Calculated properties

NbSiC2 in P3m1 / PET-OMat-S (machine-learned potential) / second-order elastic constant C44: 9.40 GPa / Poisson's ratio from the Hill-averaged bulk and shear moduli: 0.389
CdCrTe2 in R3m / PET-OMat-S (machine-learned potential) / second-order elastic constant C44: 7.41 GPa / Poisson's ratio from the Hill-averaged bulk and shear moduli: 0.402 / polycrystalline P-wave velocity: 3.045 km s⁻¹ / vt (polycrystal): 1.232 km s⁻¹ / Debye temperature ΘD from the average sound velocity: 129.2 K
ScBi2FeO6 in R3 / PET-OMat-S (machine-learned potential) / second-order elastic constant C44: 45.10 GPa / Poisson's ratio from the Hill-averaged bulk and shear moduli: 0.297 / polycrystalline P-wave velocity: 4.705 km s⁻¹ / vt (polycrystal): 2.527 km s⁻¹ / Debye temperature ΘD from the average sound velocity: 353.2 K
Mo9PtRuCu in P4mm / MACE-MPA-0 (machine-learned potential) / second-order elastic constant C44: 53.04 GPa / Poisson's ratio from the Hill-averaged bulk and shear moduli: 0.431 / polycrystalline P-wave velocity: 4.973 km s⁻¹ / vt (polycrystal): 1.729 km s⁻¹ / Debye temperature ΘD from the average sound velocity: 235.8 K
Lu4Ti3O12 in R-3 / SevenNet-l3i5 (machine-learned potential) / second-order elastic constant C44: 101.3 GPa
Ti in P6/mmm / PET-OMat-S (machine-learned potential) / second-order elastic constant C44: 49.07 GPa / Poisson's ratio from the Hill-averaged bulk and shear moduli: 0.252 / polycrystalline P-wave velocity: 6.400 km s⁻¹ / vt (polycrystal): 3.685 km s⁻¹ / Debye temperature ΘD from the average sound velocity: 472.4 K; vs observed: C44 70.5 GPa (300 K, measured polycrystal stiffness); Ti (P63/mmc): longitudinal speed of sound 6130 m/s, or 6.13 km/s (293 K), transverse speed of sound 3.12 km/s (commercially pure); Ti (hcp, P63/mmc): Poisson's ratio 0.34; Ti (α, A3, P63/mmc): Debye temperature 415 K
Ru4Pt in I4/mmm / PET-OMat-S (machine-learned potential) / second-order elastic constant C44: 152.3 GPa / Poisson's ratio from the Hill-averaged bulk and shear moduli: 0.270 / polycrystalline P-wave velocity: 5.740 km s⁻¹ / vt (polycrystal): 3.220 km s⁻¹ / Debye temperature ΘD from the average sound velocity: 440.6 K
In4PAsSb2 in P3m1 / GGA-PBEsol (remark: doubtful) / second-order elastic constant C44: 18.43 GPa / Poisson's ratio from the Hill-averaged bulk and shear moduli: 0.346 / hardness (Vickers, empirical estimate): 2.556 GPa / polycrystalline P-wave velocity: 3.623 km s⁻¹ / vt (polycrystal): 1.757 km s⁻¹ / Debye temperature ΘD from the average sound velocity: 187.9 K